How well do first-principles methods describe hexagonal Gd2O2S (P-3m1)?

Density. Calculations give 7.25 g/cm³ with GGA-PBE, 7.541 g/cm³ with GGA-PBEsol, 7.33 g/cm³ with r²SCAN and 7.4 g/cm³ with r2SCAN+rVV10. Measurements give 7.34 g/cm³, 7.3 g/cm³ (Tb-activated phosphor) and 7.33 g/cm³ (X-ray).

Formation energy. Calculations give -3.138 eV/atom with GGA-PBE, -3.263 eV/atom with MACE-MPA-0 (machine-learned potential), -3.234 eV/atom with GGA-PBEsol, -3.476 eV/atom with r2SCAN+rVV10, -3.422 eV/atom with r²SCAN, -3.275 eV/atom with HSE06 and -3.173 eV/atom with SevenNet-0 (machine-learned potential). Measurements give -1744 kJ/mol, or -3.615 eV/atom (formation enthalpy, powder, average of compiled experimental values).

Band gap. Calculations give 1.96 eV with WC, 1.78 eV with LDA, 3.22 eV with r2SCAN+rVV10, 1.98 eV with GGA-PBEsol, 3.01 eV with mBJ, 3.39 eV with LAK, 4.33 eV with HISS, 3.00 eV with r²SCAN, 2.64 eV with PBEsol+U, 3.94 eV with HSE06, 2.05 eV with GGA-PBE, 4.31 eV with mTASK, 2.92 eV with mBEEF and 2.91 eV with r2SCAN+SOC. Measurements give 4.6 eV (optical gap, roughly, at an unstated temperature).